Calculated properties

| crystal | space group | theory | remark | calculated E$_{gap}$ [eV] | measured |
|---|---|---|---|---|---|
| AuSmSb$_2$ | P4/nmm | r2SCAN meta-GGA | 4f levels left out | 0.0 | - |
| Co$_5$Si$_3$ | P6$_3$/mcm | r2SCAN meta-GGA | - | 0.0 | - |
| Ba$_3$Ge$_2$B$_6$O$_{16}$ | P$\bar{1}$ | HSE06 hybrid DFT | - | 6.3 | - |
| CaMg2N2 | P-3m1 | DD-r2SCANH | - | 4.0 | band gap = 3.2 eV (trigonal P-3m1, powder, 300 K, diffuse reflectance) |
| MgCdZn2Te4 | I-42m | HSE06 hybrid DFT | - | 2.2 | - |
| Ag2In2SeS3 | C2 | HSE06 hybrid DFT | - | 1.4 | - |
| Zn5TeSe4 | I-4 | G0W0 with spin-orbit coupling | - | 2.4 | - |
| ZnZr$_2$N | Cmcm | r2SCAN meta-GGA | - | 0.0 | - |
| GaMg$_2$AgTe$_4$ | I$\bar{4}$2m | HSE06 with spin-orbit coupling | - | 1.9 | - |
| Mo$_5$Ta$_6$Ti | P4/mmm | r2SCAN+rVV10 | - | 0.0 | - |
| tetragonal Tl$_2$ZnSnTe$_4$ | I$\bar{4}$2m | HSE06 hybrid DFT | - | 0.8 | - |
| Bi$_5$Sn$_2$In$_5$ | C2/m | r2SCAN+rVV10 | - | 0.0 | - |
| Sc$_6$CP$_2$ | P2$_1$/c | DFT (PBEsol) | - | 0.0 | - |
| LiBi4Nb3O14 | C2/c | DD-r2SCANH with spin-orbit coupling | - | 4.1 | band gap = 3.0 eV |
| InZn$_2$AgPo$_4$ | I$\bar{4}$2m | r2SCAN meta-GGA | - | 0.0 | - |
| wurtzite-stannite HgAg$_2$GeS$_4$ | - | r2SCAN+rVV10 | - | 0.6 | - |
| Nb$_5$Sb$_4$ | I4/m | DFT (PBEsol) | - | 0.0 | band gap = 0 eV (a metal, no gap) |
| Ru$_2$LaSi$_2$ | I4/mmm | DFT (PBEsol) | - | 0.0 | band gap = 0 eV (ThCr2Si2 type, a metal, no gap) |
| AuK$_2$Sb | Cmcm | HSE06 hybrid DFT | - | 1.5 | - |
| InSbF$_6$ | R$\bar{3}$ | DD-RSH-CAM with spin-orbit coupling | - | 5.7 | - |
| Al$_2$GeTe | I$\bar{4}$2d | HSE06 hybrid DFT | - | 1.6 | - |
| zinc-blende beryllium selenide | - | evGW0 | - | 4.4 | band gap = 4.3 eV (adamantine, 300 K) |
| SnHgNa$_2$S$_4$ | I$\bar{4}$ | HSE06 hybrid DFT | - | 2.6 | - |
| YLaTe$_3$ | Pnma | HSE06 hybrid DFT | - | 0.7 | - |
| GdRbSe$_2$ | R$\bar{3}$m | r2SCAN meta-GGA | - | 2.4 | - |
| ZnBa$_2$P$_2$ | Ibam | r2SCAN+rVV10 | - | 0.8 | - |
| Al$_2$TeSe | R3m | r2SCAN+rVV10 | - | 1.4 | - |
| FeCo3 | Pm-3m | r2SCAN meta-GGA | - | 0.0 | - |
| tetragonal thallium monoselenide | - | HSE06 hybrid DFT | - | 0.5 | band gap = 0.74 eV |
| ZnSc$_4$S$_2$ | Cmcm | DFT (PBEsol) | - | 0.0 | - |
| double perovskite NbAlCa$_2$O$_6$ | - | HSE06 hybrid DFT | - | 5.2 | - |
| Ga$_4$CdAs$_4$S | R3m | G0W0 with spin-orbit coupling | - | 1.3 | - |